Simulation summary

compound; space group; system; experiment; method; remark; result
δ′-Ti2N; I41/amd; (110) surface, 5.8 Å film; -; DFT-PBEsol; -; surface energy 3.0 J m-2
FeRh (iron rhodium); -; (110) surface slab, around 10 angstroms thick, outermost iron swapped out for manganese; -; revPBE; -; "electronic density of states near the Fermi level (within about 0.2 eV) 0.945 states/eV per atom; near-E_F spin polarization -26.22 %; largest single-site spin moment (m_max) 3.673 μ_B"
SnGe; F-43m, no. 216; -; -; SevenNet-l3i5 (machine-learned potential); -; mean atomic volume 29 A^3/atom
(11-20)-oriented Na2HCl surface; R-3m, no. 166; 5.6 Å slab; -; DFT-PBEsol; -; "vertical distance between the film's topmost and bottommost nuclei 4.089 Å; shortest interatomic distance 2.341 Å"
(110)-oriented CsCl-type rubidium bromide surface; Pm-3m, no. 221; 14.4 Å slab; -; DFT-PBEsol; -; valence band maximum below the vacuum level 5.3 eV
ZrHg3; Pm-3m, no. 221; Cu replacing Zr, site fraction 1/8; -; DFT-PBEsol; -; "lattice parameter a 4.357 Å; average bond length at the dopant site (12 nearest neighbors) 3.050 Å; ΔV/V (per-atom volumes) -0.829 %"
(100)-oriented Si5C3Ge2 surface; C2, no. 5; 7.6 Å slab; -; RPBE; doubtful: it includes the strain energy of another functional's geometry; surface energy 1.4 J m-2
Sn3SSe5; Cm, no. 8; -; -; PET-OMAD-S+D3(BJ) (machine-learned potential); -; wavenumber of the lowest-lying optical phonon at the Brillouin zone centre (negative if imaginary) 56.58 cm-1
FePdNi; Imm2, no. 44; -; -; MACE-MPA-0 (machine-learned potential); -; compression modulus 172 GPa
KNaAlGaTe4; I222; -; -; PET-OMAD-S+D3(BJ) (machine-learned potential); -; formation energy -0.6 eV/atom
W2MoGe2Si4; Cm, no. 8; Al replacing Ge (next to 1 Mo, 5 Si and 4 W), site fraction 1/6; -; DFT-PBE; -; substitution energy E_sub -0.6 eV
SrAg2Au3; Cmmm, no. 65; -; -; DFT-PBE; -; formation energy -0.4 eV/atom
(11-20)-oriented MgZnO2 surface; P3m1, no. 156; 4.9 Å slab; -; PBE+D3; -; valence band maximum below the vacuum level 5.3 eV
SiGe3C4; P-43m, no. 215; -; -; PET-OMAD-S (machine-learned potential); -; mean atomic volume 11 A^3/atom
GaAlN2; P3m1, no. 156; neutral vacancy on the Al sublattice, 36-atom cell, μ_i = μ_i(pure element); -; PET-OMat-S (machine-learned potential); -; formation energy E_f 9.2 eV
wurtzite indium antimonide; -; -; "InSb (F-43m): density = 5.77 g/cm³ (300 K); InSb (P63mc): a = 4.571, c = 7.522 Å (nanostructure, X-ray diffraction)"; DFT-PBE; -; "lattice parameter a 4.662 Å; c lattice constant 7.670 Å; mass density 5.443 g cm⁻³; average nearest-neighbour interatomic distance 2.860 Å; shortest interatomic distance 2.860 Å"